According to SevenNet-l3i5 (machine-learned potential), monoclinic MgAgSe2O6 [C2/m] (+1.2% uniaxial strain along [100]) has a cell volume per atom of 15.9 Å³/atom. According to PBEsol, rhombohedral YScIn2N4 [R-3m] (at 5 GPa) has a lattice constant a of 3.300 Å, a unit-cell edge length c of 31.21 Å, a crystal density of 7.100 g cm⁻³, a ⟨dNN⟩ of 2.295 Å, a minimum distance from N to its nearest neighbors of 2.250 Å and a d_max from N to its first coordination shell of 2.337 Å. At the HSE06 level, monoclinic Li2CuVS3Se [Cm] shows a cell volume per atom of 24.7 Å³/atom. According to TM, cubic ZrIrCuIn [F-43m] has a cell volume per atom of 16.7 Å³/atom. According to SevenNet-0 (machine-learned potential), AlB2-type yttrium disilicide (+3.6% uniaxial strain along [1-100]) has a cell volume per atom of 19.3 Å³/atom. Experiment gives unstrained YSi2 (P6/mmm) a volume of 17.53 Å³/atom (diffraction). At the TPSS level, TiW2 [Fd-3m] shows an E_form of 0.08 eV atom⁻¹. At the HSE06 level, triclinic MnSnF6 [P-1] (on the lattice of CuSnF6) (remark: without LO-TO splitting) shows a maximum zone-center phonon frequency (no LO-TO splitting) of 622 cm^-1. According to LAK, tetragonal BaPdGeSi2 [I4mm] has a cell volume per atom of 21.4 Å³/atom. At the PET-OMAD-S (machine-learned potential) level, GeSi3 [P-4m2] shows a cell volume per atom of 20.6 Å³/atom. According to SOGGA, tetragonal KLiB2O4 [I-4] has a hole effective mass (harmonic mean over directions) of 2.084 m₀ and a highest Γ-point phonon frequency of the simulation cell of 968.8 cm^-1. At the MVS level, monoclinic SrScTe3 [C2/m] shows a calculated band gap of 1.55 eV. According to optB88-vdW, ZrCdAg2 [I-4m2] has an average DOS within approximately ±0.2 eV of the Fermi level of 0.434 states/eV per atom and an average vF of 4.710 10⁵ m/s. At the PBEsol level, tetragonal SrCr2C2 [I4/mmm] shows a cell volume per atom of 13.8 Å³/atom. According to HSE06+D3(BJ), rhombohedral LaH2I [R-3m] (+3% shear strain between [11-20] and [1-100]) (remark: without LO-TO splitting) has a maximum zone-center phonon frequency (no LO-TO splitting) of 1121 cm^-1. At the PET-MAD-S 1.6 (machine-learned potential) level, SrZn2CdGa [I4mm] shows a G_VRH of 22.67 GPa, a Hill-averaged Young's modulus of 59.34 GPa, an elastic tensor component C11 of 96.83 GPa, an elastic tensor component C12 of 15.10 GPa, an elastic tensor component C13 of 42.50 GPa and an elastic tensor component C33 of 71.12 GPa. According to PBEsol, Nb4Ta3Mo2 [P-3m1] (on the lattice of Nb4W3Mo2) has an average DOS within approximately ±0.2 eV of the Fermi level of 0.978 states/eV per atom.